| crystal | space group | case | method | result | expt. |
|---|---|---|---|---|---|
| Y4GaS3 | I4/mmm | - | linear response in r²SCAN | electron-phonon interaction constant λ 0.21 | - |
| Nd3Te4 | I4/mmm | - | r²SCAN, at 300 K with vibrations | equilibrium volume at 300 K (r2SCAN + phonons) 36.41 Å^3/atom | Nd3Te4 (I-43d): volume = 29.95 Å³/atom (diffraction) |
| lanarkite-type dilead molybdate | - | - | r²SCAN | mean atomic volume 17.5 Å^3/atom | volume = 16.98 Å³/atom (diffraction) |
| CuGaGeTe4 | I-4 | - | r²SCAN+rVV10 | r2SCAN-BTE phonon thermal conductivity at 300 K, maximised over all directions 5.12 W/(m K) | - |
| Ag2Hg3CdGa2S8 | P1 | - | MPB, on r²SCAN with the gap of HSE06 | shortest wavelength with anomalous dispersion in a waveguide 1114 nm | - |
| Ba4TiO6 | R-3c | - | Boltzmann equation in r²SCAN | ratio of coherence conductivity κc to total lattice thermal conductivity κL at 300 K (BTE with the r2SCAN functional) 20.59 %; highest-to-lowest directional ratio of lattice thermal conductivity κl at 300 K obtained by solving the BTE with r2SCAN force constants 1.24; minimum over directions of the r2SCAN lattice thermal conductivity (LTC) at 300 K 1.93 W/(m K); r2SCAN Boltzmann-equation mean phonon linewidth relative to frequency at 300 K 5.40 %; lattice thermal conductivity (κxx + κyy + κzz)/3 at 300 K (r2SCAN, BTE) 2.08 W/(m K) | - |
| Sc3Ge7 | Cmmm | (131) facet | r²SCAN | WF 4.01 eV | - |
| barium diuranate (BaU2O7) | I41/amd | - | r²SCAN | calculated band gap 2.37 eV | - |